First-principles data

GGA-PBEsol gives zinc-blende tungsten mononitride a density of states within about 0.2 eV of the Fermi energy of 0.917 states/eV per atom, an average Fermi velocity of 4.706 10⁵ m/s and an energy difference ΔE with respect to the P63mc phase of 472.0 meV per atom. r²SCAN predicts that CuZnO2 (space group P-4m2) (+3% biaxial strain in the (001) plane) has a density of states within about 0.2 eV of the Fermi energy of 0.574 states/eV per atom. Experimentally, unstrained NbN (Fm-3m) has a shear modulus of 165 GPa (Voigt average of elastic constants measured by neutron scattering), a Young's modulus of 400 GPa (sound velocity), a C11 of 608 GPa (295 K, neutron scattering) and a C12 of 134 GPa (295 K, neutron scattering). GGA-PBEsol predicts that delta-niobium nitride (fixed HfN cell) has a density of states within about 0.2 eV of the Fermi energy of 0.537 states/eV per atom, an average Fermi velocity of 7.783 10⁵ m/s, a Voigt–Reuss–Hill shear modulus of 107.5 GPa, an E_Hill of 280.0 GPa, an elastic constant C11 of 485.5 GPa and an elastic constant C12 of 112.0 GPa. GGA-PBE gives hcp Y (space group P63/mmc) (+2.4% biaxial strain in the (0001) plane, other dimensions held) a density of states within about 0.2 eV of the Fermi energy of 1.985 states/eV per atom, an average Fermi velocity of 2.638 10⁵ m/s, an E_strain of 11.06 meV per atom and an average in-plane stress (σ_xx + σ_yy)/2 (tensile > 0) of 2.211 GPa. r²SCAN+D4 predicts that CaBAs (space group C2/m) (-3.6% biaxial strain in the (001) plane) has a density of states within about 0.2 eV of the Fermi energy of 0.605 states/eV per atom. DFT-LDA gives Rb2Bi3 (space group Fmmm) a density of states within about 0.2 eV of the Fermi energy of 0.331 states/eV per atom. GGA-PBEsol gives PbSiGe2 (space group P3m1) ([11-20] axis strained by -2.25%, remaining dimensions unchanged) a density of states within about 0.2 eV of the Fermi energy of 0.148 states/eV per atom, an E_strain of 4.578 meV per atom and a uniaxial normal stress (compression negative) of -2.410 GPa. DFT-LDA gives Hf2TiVN4 (space group Cmmm) ((001) plane strained biaxially by +2%) a density of states within about 0.2 eV of the Fermi energy of 0.452 states/eV per atom, a spin polarisation of the electronic states near the Fermi level of -6.55 % and a maximum local spin moment of 0.950 Bohr magnetons. r²SCAN predicts that AgZn3 (space group P-6m2) (remark: doubtful) has a density of states within about 0.2 eV of the Fermi energy of 0.198 states/eV per atom and an average Fermi velocity of 12.45 10⁵ m/s. GGA-PBE gives SrPbRhO4 (space group I4mm) a density of states within about 0.2 eV of the Fermi energy of 0.552 states/eV per atom. WC gives PbCdH4 (space group P4/mmm) a density of states within about 0.2 eV of the Fermi energy of 0.135 states/eV per atom. GGA-PBEsol gives KLaMoO4 (space group I4mm) a density of states within about 0.2 eV of the Fermi energy of 0.342 states/eV per atom, a spin polarisation of the electronic states near the Fermi level of 26.07 % and a maximum local spin moment of 0.650 Bohr magnetons. r²SCAN gives a 2D slab of Ga2SeTe2 a density of states within about 0.2 eV of the Fermi energy of 0.359 states/eV per atom. DFT-LDA gives Cr3AlN (space group Pm-3m) a density of states within about 0.2 eV of the Fermi energy of 1.031 states/eV per atom, a Voigt–Reuss–Hill shear modulus of 125.8 GPa, an E_Hill of 328.1 GPa, an elastic constant C11 of 544.6 GPa, an elastic constant C12 of 146.7 GPa and an elastic constant C44 of 91.75 GPa. r²SCAN predicts that Co3Cu4Al (space group P3m1) has a density of states within about 0.2 eV of the Fermi energy of 0.447 states/eV per atom, a spin polarisation of the electronic states near the Fermi level of -41.30 % and a maximum local spin moment of 2.002 Bohr magnetons. In experiments on Ag (Fm-3m), the shear modulus is 27 GPa (isotropic), the Young's modulus is 75.8 GPa (fcc, average), the C11 is 120 GPa (fcc, single crystal, 298 K) and the C12 is 93 GPa (cubic, single crystal, 298 K, adiabatic). optB86b-vdW gives 3C-silver a density of states within about 0.2 eV of the Fermi energy of 0.266 states/eV per atom, an average Fermi velocity of 14.16 10⁵ m/s, a Voigt–Reuss–Hill shear modulus of 32.08 GPa, an E_Hill of 87.53 GPa, an elastic constant C11 of 130.0 GPa and an elastic constant C12 of 96.19 GPa. GGA-PBE predicts that MnPtGa (space group P63/mmc) has a density of states within about 0.2 eV of the Fermi energy of 0.522 states/eV per atom, a spin polarisation of the electronic states near the Fermi level of -29.98 % and a maximum local spin moment of 3.216 Bohr magnetons. WC predicts that a sheet of ReSeTe has a density of states within about 0.2 eV of the Fermi energy of 0.798 states/eV per atom. DFT-LDA predicts that a 2D slab of YZrCl2 (in-plane strain: +1.2%, biaxial) has a density of states within about 0.2 eV of the Fermi energy of 0.946 states/eV per atom. GGA-PBEsol predicts that In3AuSn (space group Cm) (-1.2% biaxial strain in the (001) plane) has a density of states within about 0.2 eV of the Fermi energy of 0.363 states/eV per atom and an average in-plane stress (σ_xx + σ_yy)/2 (tensile > 0) of -0.752 GPa. WC gives TiTa2CN2 (space group P-3m1) a density of states within about 0.2 eV of the Fermi energy of 0.401 states/eV per atom. r²SCAN predicts that Mn2IrCoGe2 (space group P-6m2) ((0001) plane strained biaxially by +2%) has a density of states within about 0.2 eV of the Fermi energy of 0.357 states/eV per atom, a spin polarisation of the electronic states near the Fermi level of 3.79 % and a maximum local spin moment of 3.784 Bohr magnetons. DFT-LDA predicts that mercurous chloride (space group I41/amd) (remark: doubtful) has a density of states within about 0.2 eV of the Fermi energy of 0.485 states/eV per atom. GGA-PBEsol gives EuGeN2 (space group P3m1) (-1.2% uniaxial strain along [1-100]) (remark: doubtful) a density of states within about 0.2 eV of the Fermi energy of 0.822 states/eV per atom and a spin polarisation of the electronic states near the Fermi level of 87.97 %.